DFT results

the hafnium cobalt ruthenium boride Hf3CoRu2B3 [Amm2] was studied in DFT-PBEsol, where its volume equals 12 Å³/atom.
Within HSE06@PBE, the zinc tin oxide ZnSn3O4 [I4mm] is found to have a computed band gap of 1.9 eV.
Within HSE06@PBE, a freestanding sheet of SnSSe is found to have a computed band gap of 1.7 eV.
the hafnium titanium nitride HfTi6N7 [I4/mmm] was studied in DFT (LDA), where its density of states within about 0.4 eV of the Fermi level equals 0.397 states/eV per atom.
Within DFT-PBE, the In-Co-Au-Sn compound InCoAu2Sn2 [Immm] is found to have a density of states within about 0.2 eV of the Fermi level of 0.807 states/eV per atom, a spin polarisation near the Fermi level of -50.02 % and a largest spin moment on one atom of 1.270 μB.
Within PET-MAD-S 1.6 (machine-learned potential), the copper thallium selenide CuTl5Se8 [P-42m] is found to have a volume of 29 Å³/atom.
Within DFT-HSE06, CsCl-type CoBe is found to have a net moment of 0.0 μB/atom.
Within DFT (LDA), MgGeO3 (magnesium metagermanate) [R3m] is found to have a volume of 12 Å³/atom. When MgGeO3 (C2/c) is measured, the volume is 10.88 Å³/atom (293 K, diffraction).
Within DFT-PBE, W3Ag [P2/m] is found to have a density of states within about 0.2 eV of the Fermi level of 0.722 states/eV per atom.
Within PBE0@PBE, the hafnium tin chloride HfSnCl8 [P2] is found to have a computed band gap of 4.5 eV.
the barium zirconium tantalum oxide Ba2ZrTaO6 [P4/mmm] (ε = +2% along [100], all other strain components zero) was studied in RPBE, where its density of states within about 0.2 eV of the Fermi level equals 0.205 states/eV per atom.
Hg2PCl [P3m1] (using the Cd2PCl cell parameters) was studied in DFT-PBE (remark: doubtful), where its mean Fermi velocity equals 3.876 10⁵ m/s.
Within DFT-PBE, Cu4AgAs3S4 [Pm] is found to have an energy of formation of -0.1 eV/atom.
diamond cubic elemental silicon was studied in rSCAN, where its computed band gap equals 0.8 eV. As measured, it has a band gap of 1.12 eV (diamond cubic, 300 K, absorptance spectroscopy with Tauc analysis).
Within CHGNet 0.3.0 (machine-learned potential), face-centered cubic metallic silver is found to have a bulk modulus of 74 GPa. Experiment gives it a bulk modulus of 105 GPa (adiabatic).
Within PBE+D3(BJ), Sb2SSeTe [R3m] (under biaxial strain of +0.75% in the (0001) plane) is found to have a lowest optical phonon at the zone centre (negative if imaginary) of 48.98 cm⁻¹.